Relaxed structures from a DFT study of interstitial P in PbSe (Fm-3m)

They can include metastable forms and reference structures, such as a clean host or a free molecule. Learned potentials proposed many of the starting structures, and made any amorphous part.

A periodic cell (PPb27Se27, charge -1), relaxed in r2SCAN+rVV10 with forces of up to 0.14 eV/Å left:
55
Lattice="9.2109 0 -9.2109 0 9.2109 -9.2109 9.2109 9.2109 0" pbc="T T T"
Pb 18.371 18.37 -18.379
Pb 12.259 12.34 -18.235
Se 15.356 15.362 -15.359
Pb 9.208 6.126 -15.318
Se 9.197 9.179 -15.286
Pb 12.249 9.205 -15.3
Pb 15.305 12.281 -15.315
Pb 12.266 15.376 -15.296
Se 12.322 12.314 -15.233
Se 6.161 9.217 -12.268
Se 12.27 9.195 -12.26
Pb 15.305 9.207 -12.263
Se 15.215 12.308 -12.33
Pb 18.217 12.334 -12.271
Pb 12.3 12.365 -12.306
Pb 9.198 15.364 -12.251
Se 12.265 15.391 -12.276
Pb 15.286 15.374 -12.289
Se 9.16 6.16 -12.242
Pb 12.185 6.249 -12.206
Pb 9.203 9.214 -12.231
Pb 6.464 12.214 -12.208
Se 9.352 12.239 -12.19
Se 12.189 12.238 -9.352
Se 6.046 12.253 -9.268
Pb 6.138 3.049 -9.189
Se 6.096 6.123 -9.206
Pb 9.153 6.113 -9.168
Pb 15.305 6.132 -9.231
Se 12.239 6.16 -9.173
Pb 6.078 9.19 -9.194
Pb 12.235 9.215 -9.2
Se 15.287 9.171 -9.2
Pb 9.176 12.258 -9.185
Pb 12.241 15.366 -9.204
Se 9.125 2.976 -9.127
Se 2.998 9.131 -9.145
Se 9.15 9.14 -9.146
Se 9.147 15.308 -9.149
Pb 12.191 12.216 -6.456
Se 6.207 3.085 -6.214
Se 3.064 6.211 -6.193
Se 6.148 9.203 -6.15
Se 12.263 9.228 -6.152
Pb 6.099 0.016 -6.114
Pb 9.178 3.04 -6.146
Pb 6.084 6.137 -6.108
Se 9.206 6.133 -6.102
Pb 9.184 9.189 -6.078
Se 9.26 12.264 -6.054
Se 3.81 3.554 -3.799
Se 6.189 6.208 -3.067
Pb 3.014 0.074 -3.001
Se 9.148 9.12 -3.002
P 2.381 2.653 -2.391

A periodic cell (PPb27Se27, charge -1), relaxed in r2SCAN+rVV10 with forces of up to 0.19 eV/Å left:
55
Lattice="9.2109 0 -9.2109 0 9.2109 -9.2109 9.2109 9.2109 0" pbc="T T T"
Se 15.378 15.301 -15.383
Se 12.309 12.291 -15.326
Pb 12.317 15.352 -15.323
Se 8.998 9.364 -15.19
Pb 12.576 9.338 -15.066
Se 9.177 6.097 -12.37
Se 9.172 12.277 -12.362
Se 6.104 9.206 -12.308
Pb 9.173 9.167 -12.269
Se 15.316 12.275 -12.313
Se 12.251 15.303 -12.257
Pb 15.339 15.338 -12.303
Pb 12.258 6.11 -12.224
Pb 12.243 12.303 -12.222
Se 12.225 9.182 -12.118
Pb 18.075 9.308 -9.564
Se 3.21 9.326 -9.397
Se 9.028 15.225 -9.4
Se 9.111 3.067 -9.31
Pb 9.145 6.136 -9.283
Se 9.091 9.155 -9.33
Pb 9.121 12.309 -9.302
Pb 12.204 3.115 -9.191
Se 6.045 6.093 -9.246
Pb 15.26 6.105 -9.233
Se 12.184 6.167 -9.181
Pb 6.142 9.168 -9.25
Se 15.117 9.186 -9.224
Se 6.059 12.273 -9.247
Pb 15.237 12.304 -9.233
Se 12.186 12.422 -9.191
Pb 2.914 6.29 -9.075
Pb 12.124 9.275 -9.109
P 1.478 8.799 -7.674
Pb 0.161 6.324 -6.322
Pb 9.32 9.292 -6.299
Se 6.154 3.063 -6.169
Pb 9.238 3.135 -6.218
Pb 6.207 6.115 -6.162
Se 9.247 6.179 -6.239
Se 6.322 9.183 -6.192
Pb 15.286 9.167 -6.151
Pb 6.208 12.308 -6.178
Se 9.236 12.436 -6.24
Pb 3.109 3.094 -6.104
Se 12.341 9.155 -6.081
Se 3.198 6.012 -6.024
Se 9.192 9.191 -3.313
Pb 9.191 6.107 -3.169
Pb 9.189 12.309 -3.19
Pb 6.113 3.049 -3.101
Se 3.04 3.063 -3.059
Se 6.102 6.117 -3.104
Pb 6.112 9.185 -3.104
Pb 12.266 9.169 -3.122

A periodic cell (PPb27Se27, charge +1), relaxed in r2SCAN+rVV10:
55
Lattice="9.2109 0 -9.2109 0 9.2109 -9.2109 9.2109 9.2109 0" pbc="T T T"
Se 9.16 9.24 -15.39
Se 15.279 15.367 -15.406
Pb 9.177 6.213 -15.337
Pb 15.363 12.316 -15.327
Pb 12.281 9.183 -15.225
Pb 12.278 15.345 -15.247
Se 12.146 12.305 -15.103
Pb 12.275 6.234 -12.351
Se 9.088 6.274 -12.387
Se 15.343 12.324 -12.352
Pb 18.267 12.358 -12.424
Pb 6.141 6.214 -12.302
Se 6.085 9.243 -12.314
Se 12.224 9.194 -12.271
Pb 15.382 9.237 -12.262
Pb 9.193 9.26 -12.286
Se 9.212 12.354 -12.266
Se 12.203 15.344 -12.268
Pb 3.087 9.182 -12.24
Pb 12.234 12.295 -12.18
P 11.154 4.018 -10.307
Se 6.119 6.155 -9.261
Se 9.206 9.198 -9.25
Se 15.323 9.195 -9.252
Se 6.39 12.315 -9.324
Se 9.212 15.349 -9.273
Se 12.283 5.917 -9.199
Pb 3.116 6.06 -9.154
Pb 9.125 6.241 -9.204
Se 3.009 8.976 -9.249
Pb 0.023 9.184 -9.178
Pb 6.256 9.19 -9.198
Pb 9.303 12.304 -9.245
Pb 15.35 12.276 -9.212
Pb 6.235 15.35 -9.2
Se 9.185 3.019 -9.086
Pb 12.341 9.179 -9.136
Se 12.369 12.133 -9.116
Pb 3.586 11.8 -8.689
Se 6.087 3.086 -6.174
Se 9.148 6.19 -6.201
Se 6.074 9.221 -6.191
Se 12.223 9.189 -6.153
Pb 6.152 0.041 -6.115
Pb 9.171 3.119 -6.084
Se 3.002 6.147 -6.149
Pb 6.159 6.173 -6.108
Pb 9.216 9.236 -6.095
Se 9.121 12.32 -6.136
Pb 12.266 12.269 -6.124
Se 3.177 3.019 -3.08
Pb 6.18 3.119 -3.092
Se 6.063 6.193 -3.117
Pb 9.205 6.201 -3.064
Se 9.164 9.29 -3.1

A periodic cell (PPb27Se27, charge +2, atomic moments summing to 0.6 μB), relaxed in r2SCAN+rVV10 with forces of up to 0.31 eV/Å left:
55
Lattice="9.2109 0 -9.2109 0 9.2109 -9.2109 9.2109 9.2109 0" pbc="T T T"
Pb 9.205 9.231 -18.369
Se 9.172 9.234 -15.366
Se 15.29 15.369 -15.396
Pb 9.179 6.213 -15.306
Pb 6.164 9.241 -15.318
Pb 15.402 12.318 -15.289
Pb 12.282 9.155 -15.218
Se 12.172 12.288 -15.182
Pb 12.272 15.358 -15.247
Pb 18.27 12.324 -12.417
Pb 6.166 6.211 -12.299
Se 9.155 6.2 -12.316
Pb 3.109 9.222 -12.27
Se 6.107 9.235 -12.306
Pb 9.212 9.239 -12.264
Se 12.242 9.243 -12.281
Se 15.355 12.323 -12.319
Se 12.245 15.391 -12.324
Se 9.234 12.323 -12.24
Pb 12.258 12.297 -12.209
P 11.172 3.851 -10.293
Se 12.118 5.781 -9.353
Se 6.066 6.145 -9.251
Se 2.989 9.004 -9.269
Se 6.304 12.297 -9.305
Pb 3.104 6.077 -9.168
Pb 6.266 9.159 -9.197
Se 9.194 9.248 -9.232
Pb 12.323 9.22 -9.155
Se 15.305 9.199 -9.249
Se 12.309 12.136 -9.172
Pb 9.273 12.302 -9.219
Pb 15.327 12.277 -9.202
Pb 6.228 15.366 -9.207
Se 9.153 15.398 -9.227
Pb 9.058 6.282 -9.143
Se 9.115 3.149 -9.035
Pb 3.582 11.728 -8.689
Se 6.098 3.093 -6.166
Se 3.013 6.138 -6.2
Se 9.157 6.188 -6.151
Se 6.078 9.231 -6.188
Se 12.228 9.193 -6.169
Pb 9.16 3.113 -6.062
Pb 6.167 6.176 -6.103
Pb 9.216 9.223 -6.079
Se 9.159 12.321 -6.122
Pb 12.276 12.268 -6.146
Se 3.232 3.14 -3.15
Pb 3.125 6.27 -3.205
Pb 6.203 3.111 -3.111
Se 6.113 6.188 -3.111
Pb 9.22 6.197 -3.05
Pb 6.19 9.225 -3.052
Se 9.183 9.256 -3.083

A periodic cell (PPb27Se27, charge +2, atomic moments summing to 0.6 μB), relaxed in r2SCAN+rVV10 with forces of up to 0.25 eV/Å left:
55
Lattice="9.2109 0 -9.2109 0 9.2109 -9.2109 9.2109 9.2109 0" pbc="T T T"
P 11.211 9.988 -16.541
Se 12.138 11.898 -15.55
Se 15.305 15.332 -15.385
Pb 9.196 6.151 -15.309
Pb 12.318 15.356 -15.304
Pb 15.35 18.402 -15.336
Se 9.086 9.257 -15.182
Pb 6.164 6.16 -12.25
Se 9.178 6.157 -12.303
Se 6.092 9.223 -12.295
Se 9.161 12.323 -12.299
Se 15.293 12.291 -12.326
Se 12.238 15.342 -12.311
Pb 9.188 3.127 -12.249
Pb 12.281 6.091 -12.168
Pb 9.157 9.24 -12.231
Pb 15.4 9.242 -12.212
Pb 6.186 12.308 -12.24
Pb 12.286 12.293 -12.184
Pb 9.221 15.354 -12.229
Se 12.188 9.228 -12.125
Pb 18.253 9.234 -9.345
Se 3.263 9.316 -9.299
Se 12.254 12.343 -9.276
Pb 6.185 3.131 -9.225
Se 9.172 3.124 -9.248
Pb 3.101 6.148 -9.209
Se 6.107 6.166 -9.229
Pb 9.211 6.159 -9.205
Se 12.258 6.198 -9.219
Pb 12.269 9.236 -9.155
Pb 6.24 9.252 -9.231
Se 9.261 9.256 -9.172
Se 15.364 9.252 -9.241
Se 6.129 12.338 -9.25
Pb 9.232 12.332 -9.188
Pb 6.2 15.37 -9.196
Se 9.194 15.396 -9.227
Se 6.068 3.07 -6.181
Se 2.994 5.926 -6.204
Se 9.198 6.155 -6.166
Se 6.281 9.221 -6.206
Pb 9.259 9.215 -6.153
Se 9.158 12.314 -6.174
Pb 9.077 3.162 -6.065
Pb 6.263 6.081 -6.13
Se 12.289 9.058 -6.105
Pb 12.315 12.213 -6.108
Pb 6.245 12.287 -6.125
Pb 3.555 8.663 -5.637
Se 3.017 3.072 -3.155
Se 6.084 6.158 -3.113
Se 9.162 9.242 -3.056
Pb 12.265 9.2 -3.102
Pb 3.151 3.23 -0.162

A periodic cell (PPb27Se27, charge +1), relaxed in r2SCAN+rVV10 with forces of up to 0.22 eV/Å left:
55
Lattice="9.2109 0 -9.2109 0 9.2109 -9.2109 9.2109 9.2109 0" pbc="T T T"
Pb 18.408 18.369 -18.371
Se 12.348 12.241 -15.391
Pb 15.408 18.365 -15.359
Se 9.289 9.185 -15.281
Pb 9.239 12.24 -15.335
Se 15.42 15.322 -15.278
Se 12.151 9.147 -12.396
Pb 12.191 12.258 -12.372
Se 12.157 15.159 -12.397
Pb 9.213 9.153 -12.258
Se 9.156 6.096 -12.216
Pb 15.231 9.2 -12.201
Se 6.067 9.396 -12.203
Se 9.169 12.242 -12.223
Se 15.312 12.336 -12.21
Pb 18.303 12.293 -12.243
Pb 15.265 15.267 -12.243
P 4.211 8.41 -11.139
Pb 12.315 3.18 -9.266
Se 12.361 6.193 -9.266
Pb 12.368 9.197 -9.319
Se 3.145 9.391 -9.287
Se 12.358 12.328 -9.251
Pb 12.322 15.257 -9.297
Se 9.283 3.033 -9.155
Pb 9.233 6.048 -9.189
Pb 9.238 12.284 -9.19
Pb 6.161 15.314 -9.195
Se 9.292 15.321 -9.152
Pb 6.207 3.059 -9.147
Se 6.271 6.056 -9.088
Se 9.31 9.181 -9.1
Se 15.439 9.175 -9.127
Se 6.213 12.235 -9.145
Pb 6.386 9.181 -8.966
Se 12.493 9.156 -6.432
Pb 12.321 12.289 -6.261
Se 3.143 6.094 -6.194
Pb 12.288 6.076 -6.213
Se 6.206 3.036 -6.069
Pb 6.164 6.055 -6.123
Se 9.272 6.127 -6.085
Pb 3.102 9.153 -6.13
Pb 9.222 9.162 -6.131
Se 9.275 12.24 -6.076
Pb 6.162 12.282 -6.119
Pb 9.217 15.293 -6.145
Se 6.266 9.189 -6.045
Pb 11.703 9.494 -3.647
Pb 2.989 6.117 -3.154
Se 3.058 3.089 -3.087
Pb 9.137 6.081 -3.071
Pb 6.081 3.182 -3.038
Se 6.08 6.199 -2.995
Se 8.905 9.158 -2.874

A periodic cell (PPb27Se27, charge +1), relaxed in r2SCAN+rVV10 with forces of up to 0.18 eV/Å left:
55
Lattice="9.2109 0 -9.2109 0 9.2109 -9.2109 9.2109 9.2109 0" pbc="T T T"
Pb 12.313 12.308 -18.338
Pb 9.208 6.206 -15.35
Se 9.173 9.205 -15.364
Pb 15.263 12.3 -15.396
Se 15.317 15.352 -15.383
Pb 15.357 18.348 -15.403
Pb 12.283 9.215 -15.311
Se 12.225 12.275 -15.32
Se 9.56 11.939 -12.656
Se 9.205 5.999 -12.316
Pb 6.157 6.133 -12.277
Pb 12.285 6.199 -12.257
Pb 9.221 9.037 -12.259
Se 6.088 9.236 -12.338
Se 12.252 9.195 -12.285
Se 15.447 12.333 -12.27
Se 12.299 15.331 -12.272
Pb 12.462 12.326 -12.234
Pb 9.13 15.244 -12.181
Pb 12.236 18.332 -12.244
P 8.059 12.696 -11.165
Se 9.149 3.142 -9.331
Se 15.346 9.185 -9.254
Pb 15.385 12.278 -9.268
Se 6.138 6.137 -9.244
Se 12.27 6.148 -9.206
Pb 3.098 6.215 -9.18
Pb 9.223 6.156 -9.21
Pb 0.047 9.178 -9.18
Se 3.068 9.212 -9.219
Pb 6.157 9.233 -9.2
Pb 12.349 9.15 -9.172
Se 9.211 9.266 -9.207
Se 12.29 12.277 -9.218
Pb 6.192 15.338 -9.239
Se 9.242 15.458 -9.163
Se 5.996 12.283 -9.095
Pb 9.45 12.132 -8.949
Pb 9.17 3.109 -6.337
Se 6.128 3.067 -6.197
Se 9.175 6.125 -6.194
Pb 6.128 6.213 -6.153
Se 6.102 9.213 -6.184
Se 9.141 12.255 -6.154
Pb 3.035 3.102 -6.117
Se 3.039 6.134 -6.139
Pb 12.272 6.164 -6.109
Pb 9.212 9.13 -6.076
Se 12.238 9.227 -6.141
Pb 5.853 2.89 -3.334
Se 6.062 6.232 -3.135
Se 9.157 9.095 -3.059
Pb 6.136 9.162 -3.084
Pb 9.212 12.203 -3.085
Se 3.045 3.04 -3.023

A periodic cell (PPb27Se27, atomic moments summing to 0.6 μB), relaxed in r2SCAN+rVV10 with forces of up to 0.13 eV/Å left:
55
Lattice="9.2109 0 -9.2109 0 9.2109 -9.2109 9.2109 9.2109 0" pbc="T T T"
Se 9.203 9.214 -15.377
Pb 12.304 9.257 -15.357
Se 12.274 12.255 -15.367
Se 15.307 15.352 -15.358
Pb 6.175 9.246 -15.349
Pb 12.332 15.404 -15.116
Se 12.271 9.294 -12.381
Pb 6.122 6.149 -12.254
Se 9.242 6.156 -12.281
Pb 3.091 9.207 -12.285
Se 6.143 9.227 -12.297
Pb 9.225 9.245 -12.309
Pb 15.349 9.206 -12.26
Pb 6.165 12.296 -12.284
Se 9.208 12.29 -12.311
Pb 12.289 12.255 -12.309
Se 15.358 12.278 -12.303
Se 12.332 15.389 -12.2
P 13.126 6.724 -10.065
Pb 8.971 6.201 -9.267
Se 3.092 9.083 -9.256
Se 9.21 9.224 -9.251
Pb 3.138 12.041 -9.256
Se 12.304 12.265 -9.251
Pb 9.224 0.032 -9.223
Pb 6.181 3.05 -9.194
Se 9.202 3.047 -9.235
Se 6.036 6.166 -9.249
Pb 6.153 9.203 -9.212
Pb 12.29 9.249 -9.219
Se 15.424 9.291 -9.213
Se 6.149 12.285 -9.226
Pb 9.271 12.275 -9.219
Pb 12.285 15.288 -9.219
Se 9.346 15.352 -9.232
Pb 6.39 15.273 -9.109
Se 11.774 5.638 -8.728
Pb 9.245 3.088 -6.156
Se 3.045 6.133 -6.243
Pb 0.019 6.165 -6.174
Se 6.141 9.223 -6.153
Se 9.206 12.284 -6.17
Pb 12.308 12.262 -6.172
Se 6.133 3.065 -6.148
Se 9.192 6.136 -6.147
Pb 6.202 6.159 -6.125
Pb 9.226 9.235 -6.146
Se 12.282 9.204 -6.15
Pb 6.162 12.268 -6.107
Pb 2.972 6.07 -3.336
Se 6.237 6.152 -3.166
Se 3.068 3.094 -3.093
Pb 9.194 6.161 -3.12
Se 9.211 9.238 -3.104
Pb 9.203 12.269 -3.065

A periodic cell (PPb27Se27, atomic moments summing to 0.6 μB), relaxed in r2SCAN+rVV10 with forces of up to 0.22 eV/Å left:
55
Lattice="9.2109 0 -9.2109 0 9.2109 -9.2109 9.2109 9.2109 0" pbc="T T T"
Pb 15.331 15.319 -18.379
Pb 12.033 9.134 -15.459
Pb 15.364 18.338 -15.362
Se 9.121 9.204 -15.33
Pb 15.266 12.258 -15.272
Se 12.235 12.405 -15.333
Se 15.341 15.331 -15.317
Pb 18.37 15.321 -15.327
Se 6.108 9.293 -12.393
Pb 6.142 6.139 -12.256
Se 9.209 6.174 -12.252
Pb 12.262 6.177 -12.263
Pb 12.269 12.331 -12.275
Pb 9.215 15.354 -12.263
Pb 9.191 3.133 -12.242
Pb 9.237 9.251 -12.207
Se 12.211 9.286 -12.199
Se 9.199 12.326 -12.242
Se 15.353 12.398 -12.219
Se 12.265 15.402 -12.247
Pb 15.468 9.153 -12.026
Pb 6.06 9.271 -9.472
Pb 9.173 0.021 -9.162
Pb 6.104 3.111 -9.182
Se 9.205 3.092 -9.185
Pb 12.243 3.134 -9.194
Se 6.129 6.112 -9.214
Pb 9.172 6.153 -9.171
Se 12.271 6.18 -9.196
Se 9.236 9.224 -9.222
Pb 12.217 9.25 -9.232
Se 3.092 9.256 -9.197
Se 6.124 12.281 -9.229
Pb 9.171 12.302 -9.173
Se 12.261 12.331 -9.179
Se 9.202 15.375 -9.184
Pb 12.263 15.352 -9.218
Se 15.353 9.2 -9.123
Se 6.705 8.774 -6.682
Se 6.156 3.012 -6.142
Pb 3.066 3.088 -6.117
Pb 9.177 3.111 -6.109
Pb 6.089 5.968 -6.091
Se 9.235 6.117 -6.113
Pb 12.259 6.145 -6.14
Se 3.051 6.182 -6.124
Se 12.406 9.298 -6.099
Se 9.244 12.29 -6.102
Pb 9.487 9.284 -6.05
P 5.272 9.686 -5.267
Pb 3.101 0.034 -3.097
Pb 6.113 3.086 -3.062
Se 9.202 9.248 -3.072
Se 3.057 3.14 -3.037
Se 6.138 6.189 -3.031

A periodic cell (PPb27Se27, charge -1), relaxed in r2SCAN+rVV10:
55
Lattice="9.2109 0 -9.2109 0 9.2109 -9.2109 9.2109 9.2109 0" pbc="T T T"
Pb 12.264 12.287 -18.379
Pb 12.282 9.231 -15.36
Pb 6.134 9.203 -15.293
Se 9.196 9.246 -15.308
Se 12.236 12.26 -15.339
Pb 15.342 12.265 -15.293
Se 15.26 15.285 -15.254
Pb 12.306 15.361 -15.307
Pb 9.239 6.23 -15.118
Pb 6.141 6.135 -12.268
Se 6.157 9.211 -12.252
Se 12.305 9.236 -12.292
Se 9.209 12.28 -12.28
Se 12.374 15.371 -12.346
Pb 9.215 3.082 -12.208
Pb 12.254 6.153 -12.231
Pb 3.062 9.22 -12.232
Pb 9.23 9.231 -12.194
Pb 6.154 12.262 -12.205
Pb 12.282 12.304 -12.241
Se 15.353 12.26 -12.221
Se 9.267 6.161 -12.123
Se 9.921 15.852 -9.871
Se 9.226 3.079 -9.195
Pb 9.236 6.245 -9.202
Se 12.161 6.173 -9.25
Pb 15.168 6.202 -9.199
Pb 6.149 9.237 -9.169
Pb 12.242 9.241 -9.197
Se 15.313 9.239 -9.182
Se 3.118 9.295 -9.211
Se 9.194 9.256 -9.195
Se 12.32 12.293 -9.2
Pb 9.155 0.149 -9.107
Pb 6.159 3.083 -9.136
Pb 3.392 6.098 -9.14
Se 6.286 6.113 -9.124
Se 6.092 12.2 -9.15
Pb 9.173 12.385 -9.093
P 8.496 14.943 -8.453
Se 9.129 6.119 -6.253
Se 2.998 6.13 -6.199
Se 6.084 3.016 -6.071
Pb 3.048 3.067 -6.105
Pb 9.192 3.095 -6.102
Pb 6.143 6.139 -6.109
Se 6.102 9.185 -6.09
Pb 9.215 9.249 -6.103
Se 12.267 9.216 -6.144
Se 9.159 12.209 -6.06
Pb 9.165 6.09 -3.349
Se 3.095 3.073 -3.078
Se 9.226 9.281 -3.111
Se 6.206 6.127 -2.985
Pb 6.184 9.214 -3.029

A periodic cell (PPb64Se64, charge +1), relaxed in r2SCAN+rVV10:
129
Lattice="-12.2813 0 12.2813 0 12.2813 12.2813 -12.2813 12.2813 0" pbc="T T T"
Pb -0.229 3.056 3.04
Se -9.185 9.118 3.037
Se -12.206 12.308 3.048
Se -3.176 3.085 3.059
Se -6.15 6.141 3.062
Pb -9.248 12.045 3.068
Pb -6.122 0.004 6.124
Pb -9.192 3.084 6.107
Se -6.154 3.076 6.124
Pb -3.07 3.083 6.149
Pb -6.12 6.144 6.127
Pb -12.289 6.162 6.14
Se -9.207 6.169 6.149
Se -3.063 6.154 6.135
Pb -15.33 9.214 6.129
Se -12.257 9.231 6.117
Pb -9.19 9.2 6.139
Se -6.123 9.212 6.121
Se -15.333 12.288 6.118
Pb -12.279 12.307 6.131
Se -9.19 12.327 6.051
Se -12.31 15.367 6.168
Pb -9.164 15.326 6.409
Se -9.192 3.059 9.088
Pb -15.344 6.148 9.196
Se -12.266 6.145 9.21
Se -6.135 6.141 9.2
Pb -3.059 6.146 9.196
Pb -9.203 6.155 9.174
Pb -18.397 9.211 9.193
Se -15.335 9.214 9.193
Pb -12.277 9.216 9.186
Se -9.194 9.214 9.186
Pb -6.112 9.21 9.193
Se -3.052 9.214 9.192
Se -18.401 12.279 9.186
Pb -15.341 12.28 9.196
Se -12.258 12.287 9.19
Pb -9.199 12.26 9.215
Se -6.131 12.284 9.183
Pb -18.391 15.346 9.197
Se -15.336 15.354 9.199
Pb -12.297 15.361 9.213
Se -12.273 18.43 9.207
Se -9.198 15.362 9.335
Pb -9.293 3.084 12.062
Pb -9.196 9.239 12.232
Se -21.475 12.221 12.178
Se -9.187 12.273 12.229
Pb -6.112 12.268 12.244
Se -18.349 15.349 12.234
Se -12.259 3.071 12.294
Pb -18.417 6.149 12.27
Se -15.343 6.138 12.27
Se -9.199 6.112 12.317
Pb -12.292 6.162 12.284
Se -18.401 9.209 12.261
Pb -15.339 9.216 12.257
Se -12.257 9.22 12.26
Se -6.126 9.204 12.263
Pb -3.06 9.209 12.253
Pb -18.413 12.283 12.263
Se -15.33 12.278 12.257
Pb -12.277 12.289 12.258
Se -3.046 12.284 12.267
Pb -15.338 15.346 12.261
Se -6.116 15.35 12.275
Se -12.236 15.355 12.283
Pb -9.207 15.358 12.317
Pb -3.102 15.354 12.256
Pb -18.406 18.4 12.262
Se -15.339 18.423 12.276
Pb -12.277 18.424 12.263
Se -9.199 18.405 12.296
Se -12.263 21.491 12.261
P -20.785 14.61 14.605
Pb -15.346 6.168 15.342
Se -12.304 6.185 15.346
Pb -9.17 6.458 15.298
Pb -18.366 9.211 15.332
Se -15.32 9.214 15.333
Pb -12.285 9.241 15.329
Pb -6.097 9.239 15.329
Se -9.183 9.37 15.327
Se -18.325 12.242 15.333
Pb -15.323 12.275 15.329
Se -12.219 12.305 15.326
Se -6.088 12.289 15.326
Pb -3.087 12.273 15.334
Pb -9.192 12.354 15.329
Se -15.209 15.341 15.332
Pb -12.257 15.368 15.326
Se -9.194 15.379 15.349
Se -18.455 18.427 15.339
Pb -15.33 18.428 15.337
Se -12.288 18.444 15.348
Pb -9.199 18.399 15.338
Se -15.328 21.496 15.333
Pb -12.289 21.474 15.33
Pb -18.233 15.377 15.388
Pb -6.16 15.365 15.354
Se -21.962 15.919 15.876
Pb -12.265 6.146 18.403
Pb -15.325 9.217 18.407
Se -12.26 9.227 18.399
Pb -9.19 9.233 18.421
Pb -18.386 12.269 18.381
Se -15.327 12.294 18.405
Pb -12.259 12.287 18.392
Se -9.191 12.31 18.362
Se -18.447 15.352 18.418
Pb -15.319 15.359 18.413
Se -12.285 15.368 18.417
Pb -18.436 18.434 18.414
Se -15.351 18.426 18.407
Se -18.402 21.501 18.399
Se -21.489 18.467 18.455
Pb -12.293 15.358 21.444
Pb -12.273 9.213 21.464
Pb -15.338 12.278 21.469
Se -12.266 12.289 21.464
Pb -9.194 12.255 21.451
Pb -18.393 15.351 21.513
Se -15.339 15.354 21.478
Pb -21.487 18.45 21.484
Se -18.411 18.42 21.483
Se -21.475 21.491 21.461
Pb -12.261 12.263 24.518
Pb -21.478 21.478 24.502

A periodic cell (PPb64Se64, atomic moments summing to 0.6 μB), relaxed in r2SCAN+rVV10:
129
Lattice="-12.2813 0 12.2813 0 12.2813 12.2813 -12.2813 12.2813 0" pbc="T T T"
Pb -0.22 3.042 3.046
Se -9.18 9.084 3.046
Se -3.181 3.085 3.066
Se -6.142 6.135 3.068
Pb -9.243 12.081 3.055
Se -12.231 12.297 3.061
Pb -6.125 0.006 6.122
Pb -9.19 3.082 6.107
Se -6.151 3.078 6.127
Pb -3.069 3.078 6.15
Pb -6.124 6.142 6.126
Pb -12.28 6.155 6.15
Se -3.06 6.153 6.145
Pb -15.329 9.214 6.132
Se -12.256 9.227 6.133
Pb -9.188 9.2 6.134
Se -6.121 9.213 6.13
Se -15.332 12.286 6.127
Pb -12.272 12.306 6.139
Se -9.191 12.321 6.082
Se -9.202 6.168 6.168
Se -12.32 15.363 6.186
Pb -9.161 15.316 6.414
Se -9.187 3.059 9.087
Pb -15.336 6.143 9.205
Se -12.261 6.144 9.222
Pb -9.196 6.146 9.188
Se -6.127 6.142 9.206
Pb -18.395 9.211 9.2
Se -15.328 9.213 9.201
Pb -12.264 9.216 9.202
Se -9.188 9.211 9.196
Pb -6.113 9.211 9.197
Se -3.047 9.213 9.201
Se -18.393 12.278 9.191
Pb -15.334 12.283 9.202
Se -12.254 12.285 9.204
Pb -9.19 12.266 9.217
Se -6.122 12.281 9.188
Pb -18.392 15.347 9.197
Se -15.329 15.354 9.205
Pb -12.285 15.359 9.225
Pb -15.334 18.425 9.204
Se -12.269 18.429 9.219
Se -9.19 15.359 9.353
Pb -9.264 3.084 12.099
Se -21.464 12.207 12.186
Se -9.18 12.265 12.239
Se -18.329 15.349 12.224
Se -12.25 3.071 12.298
Pb -18.412 6.142 12.282
Se -15.332 6.139 12.276
Se -9.189 6.115 12.321
Pb -12.277 6.154 12.303
Se -18.392 9.206 12.266
Pb -15.332 9.216 12.27
Se -12.252 9.217 12.272
Pb -9.188 9.239 12.252
Se -6.117 9.207 12.268
Pb -18.409 12.288 12.27
Se -15.32 12.276 12.263
Pb -12.261 12.291 12.277
Pb -6.112 12.276 12.253
Se -3.038 12.281 12.271
Pb -15.325 15.349 12.276
Se -6.101 15.349 12.273
Se -12.226 15.352 12.292
Pb -9.196 15.354 12.338
Pb -3.09 15.354 12.267
Pb -18.399 18.402 12.268
Se -15.329 18.424 12.283
Pb -12.262 18.421 12.28
Se -9.189 18.395 12.302
Pb -15.332 21.491 12.268
Se -12.259 21.491 12.275
P -20.803 14.649 14.65
Pb -15.342 6.163 15.348
Pb -9.162 6.45 15.307
Pb -18.382 9.209 15.337
Se -15.32 9.214 15.342
Pb -12.278 9.238 15.343
Pb -6.102 9.238 15.335
Se -9.183 9.385 15.342
Se -18.322 12.236 15.334
Pb -15.32 12.286 15.337
Se -12.221 12.304 15.341
Se -6.086 12.286 15.333
Pb -3.079 12.279 15.339
Pb -9.184 12.357 15.335
Se -15.175 15.338 15.337
Pb -12.243 15.368 15.341
Se -18.444 18.439 15.344
Pb -15.327 18.416 15.346
Se -15.322 21.493 15.342
Pb -12.269 21.474 15.345
Se -12.313 6.193 15.358
Pb -18.252 15.383 15.367
Se -9.182 15.369 15.354
Pb -6.167 15.357 15.354
Se -12.289 18.44 15.36
Pb -9.197 18.397 15.352
Se -22.006 15.961 15.924
Pb -15.326 9.217 18.412
Se -12.262 9.227 18.417
Pb -18.395 12.278 18.38
Se -15.328 12.291 18.415
Pb -12.256 12.292 18.399
Se -9.192 12.312 18.381
Se -18.445 15.352 18.422
Pb -15.32 15.356 18.406
Se -12.287 15.366 18.434
Pb -24.54 18.422 18.411
Pb -18.438 18.428 18.416
Se -15.346 18.426 18.418
Pb -21.47 21.513 18.43
Se -18.398 21.501 18.409
Se -21.485 18.483 18.48
Pb -12.264 9.213 21.48
Pb -15.333 12.283 21.475
Se -12.262 12.287 21.478
Pb -18.392 15.351 21.511
Se -15.33 15.354 21.483
Pb -12.275 15.357 21.459
Pb -21.479 18.445 21.497
Se -18.402 18.421 21.49
Se -21.469 21.492 21.476
Pb -21.471 24.547 21.46
Pb -21.47 21.475 24.532
Pb -24.53 24.553 24.536
